First-principles data

| compound | symmetry | theory | average volume per atom [Å3/atom] | experiment |
|---|---|---|---|---|
| Ca₄As₂O | I4/mmm | r2SCAN+rVV10 | 24.2 | - |
| Rb₂Tl₄O₇ (rubidium thallium oxide) | P3̄1m | r²SCAN | 17.3 | - |
| calcite-type lutetium borate | - | r2SCAN0 | 11.2 | volume = 11.31 Å³/atom (diffraction) |
| bismuth(III) oxide (Bi₂O₃) | P6₃mc | GGA-PBE | 15.8 | Bi2O3 (P-421c): volume = 16.91 Å³/atom (diffraction) |